Computed values

formula & space group & case & functional & remark & volume [Å³/atom] & measured \\
\hline
TaVN2 & P3m1 & -1% uniaxial strain along [0001] & PET-OMat-S (machine-learned potential) & - & 11 & - \\
Co2CuAl2 & P3m1 & - & MACE-MPA-0 (machine-learned potential) & - & 13 & - \\
CdZn2S3 & P3m1 & -1.2% uniaxial strain along [1-100] & Stillinger-Weber (force field) & - & 21 & - \\
cubic SnZrO3 & Pm-3m, cubic & - & DFT-PBEsol & - & 14 & - \\
orthorhombic In3PSb2 & Imm2, orthorhombic & - & MACE-MPA-0 (machine-learned potential) & - & 33 & - \\
GeSiCSn & P3m1 & - & DFT-PBEsol & - & 18 & - \\
cubic BaSrZr2O6 & Fm-3m, cubic & -0.8% biaxial strain in the (111) plane & PET-MAD-S 1.6 (machine-learned potential) & - & 14 & - \\
tetragonal WPt & P4/mmm, tetragonal & -4.5% uniaxial strain along [110] & DFT-PBE & - & 15 & - \\
SnSi3Ge4 & P-43m & +2% biaxial strain in the (001) plane & MACE-MPA-0 (machine-learned potential) & - & 24 & - \\
rhombohedral Bi2RuFeO6 & R3, rhombohedral & -0.8% uniaxial strain along [0001] & DFT-PBEsol & doubtful & 12 & - \\
BaMo6S8 & R-3 & - & DFT-PBEsol & - & 19 & volume = 19.54 Å³/atom (177 K, diffraction) \\
monoclinic LiAgF4 & P21/c, monoclinic & +3% uniaxial strain along [100] & DFT-r2SCAN & - & 13 & - \\